Calculations on Gd1 Li3 Sb2 [P-3m1] with GGA-PBEsol yield a crystal density of 5.589 g/cm^3, a mean distance to the closest neighbouring atom of 2.796 Å, an a-axis lattice constant of 4.514 Å, a c-axis length of 7.098 Å and a ⟨dNN⟩ (Gd site, 14-fold coordination) of 3.399 Å.
With SOGGA, we obtain for Gd2Ni8PbGe [Immm] an electronic DOS in a window of about ±0.4 eV centered on the Fermi energy of 0.778 states/eV per atom, an electron spin polarization in an energy window around EF of 0.58 % and a maximum atom-resolved spin moment of 6.803 μ_B.
In the lab, SiC (phase not stated) shows an electron mass of 0.6 m_e (mean value). With GLLB-SC, we obtain for 10H-silicon carbide [P3m1] an electron effective mass of 0.48 mₑ.
Experimentally, Ag2SiO3 (P212121) has a volume of 13.35 Å³/atom (diffraction). With GGA-PBEsol, we obtain for Ag2SiO3 [P212121] an average volume per atom of 13.2 Å³/atom.
With PBEsol+D3, we obtain for C18H14O2Se2 [P-1] a calculated energy band gap of 0.67 eV.
Calculations on Cu4 Ni1 [P42/m] with GGA-PBEsol yield an average volume per atom of 11.1 Å³/atom.
Calculations on N1 Ti2 Zn1 [P63/mmc] (+1.12% shear, axes [0001] and [11-20]) with r2SCAN+rVV10 yield a calculated energy band gap of 0.00 eV.
Calculations on ordered AmOBr0.5Cl0.5 [P4mm] ((100) in-plane biaxial strain of +3%, no out-of-plane cell relaxation) with r²SCAN (remark: doubtful) yield an electronic DOS in a window of about ±0.2 eV centered on the Fermi energy of 0.585 states/eV per atom and an electron spin polarization in an energy window around EF of 100 %.